Crystal & Symmetry & Method & Mean atomic volume [Å³/atom] & expt. \\
\hline
cubic rhodium silicide & P2_13, cubic & DFT (PBEsol) & 13 & RhSi (P21/c): volume = 13.04 Å³/atom (diffraction) \\